First-principles data

## W₄Zn₄Na₂SiO₁₆F₆ (P-1)
r2SCANh results
calculated band-gap energy: 4.41 eV

## V₃Ca₂O₈ (C2/m)
r2SCAN+U results
calculated band-gap energy: 0.96 eV

## ordered Ba₀.₇₅Sr₀.₂₅Si₂ (P-4m2)
r2SCAN meta-GGA results
calculated band-gap energy: 0.00 eV

## ordered CuMg₂.₅Cd₁.₅I₉ (P321)
HSE06 hybrid DFT results
calculated band-gap energy: 2.45 eV

## Ti₂ScNaO₆ (Pmc2₁)
PBE0 results
calculated band-gap energy: 5.26 eV

## GaSO₃Cl₂F (P1)
HSE06 hybrid DFT results
calculated band-gap energy: 6.12 eV

## ordered AgMg₂.₅Cd₁.₅I₉ (P321)
HSE06 hybrid DFT results
calculated band-gap energy: 3.41 eV

## SnBa₃S (Cmcm)
r2SCAN meta-GGA results
calculated band-gap energy: 0.00 eV

## TaTiHf₂Pb₂BaKS₁₂ (P1)
HSE06 hybrid DFT results
calculated band-gap energy: 1.28 eV

## ZrHgHSCl (P3m1)
r2SCAN+rVV10 results
calculated band-gap energy: 0.90 eV

## VOs₂Si (Fm-3m)
HSE06 hybrid DFT results
calculated band-gap energy: 0.00 eV

## Mg₅Sn₃C₂N₁₀ (R-3m)
HSE06 hybrid DFT results
calculated band-gap energy: 3.35 eV

## Zn₃GeAs₂Se₂ (P-4m2)
HSE06 hybrid DFT results
calculated band-gap energy: 0.99 eV

## Mo₄Nb₃Sr₃Se₁₄F₃ (P-6)
HSE06 hybrid DFT results
calculated band-gap energy: 1.47 eV

## NbLuO₃ (P2₁)
r2SCAN+rVV10 results
calculated band-gap energy: 1.63 eV

## tin(II) oxide (Pmn2₁)
G0W0 with spin-orbit coupling results
calculated band-gap energy: 2.39 eV
lab value: SnO (P4/nmm): band gap = 0.7 eV (indirect, approximate)

## RhBO₃ (Cmcm)
r2SCAN meta-GGA results
calculated band-gap energy: 1.50 eV

## MoNb₂O₈ (P2₁/c)
DD-r2SCANH with spin-orbit coupling results
calculated band-gap energy: 1.58 eV

## Nb₂CrMg₂O₈ (P2₁/c)
r2SCAN+U results
calculated band-gap energy: 0.27 eV

## M'-yttrium orthotantalate
r2SCANh results
calculated band-gap energy: 5.50 eV
lab value: optical gap = 5.1 eV (at an unstated temperature, from absorption and luminescence, on a powder)

## TiGeWO₆ (P1)
r2SCANh results
calculated band-gap energy: 2.36 eV

## InScTl₂S₄ (R-3m)
r2SCAN+rVV10 results
calculated band-gap energy: 1.00 eV

## Al₄As₂S₃ (Cc)
an optimally tuned hybrid with spin-orbit coupling results
calculated band-gap energy: 3.44 eV

## ZnGaNOF6 (Pnma)
HSE06 hybrid DFT results
calculated band-gap energy: 4.23 eV

## Zn₆Ge₅SiAs₁₂ (I-4)
HSE06 hybrid DFT results
calculated band-gap energy: 1.19 eV

## Cs3Rb6Tl3Re12Te29Se (R3)
HSE06 hybrid DFT results
calculated band-gap energy: 1.62 eV

## InLuCa₂Se₄ (Cmmm)
r2SCAN meta-GGA results
calculated band-gap energy: 0.99 eV

## In₄Ta₄O₃CN₂F₁₆ (P4mm), spin-paired calculation
HSE06 hybrid DFT results
calculated band-gap energy: 4.13 eV

## Sb2Se3 (P21/m)
HSE06 hybrid DFT results
calculated band-gap energy: 0.67 eV
lab value: Sb2Se3 (Pnma): band gap = 1.18 eV (298 K)

## Rh₃AlCo₂Se₂S₆ (R-3m)
HSE06 hybrid DFT results
calculated band-gap energy: 1.41 eV

## InCdKAs₂ (Pnma)
HSE06+D3 results
calculated band-gap energy: 0.39 eV

## hafnium carbodiimide (Fddd)
r2SCAN+rVV10 results
calculated band-gap energy: 2.80 eV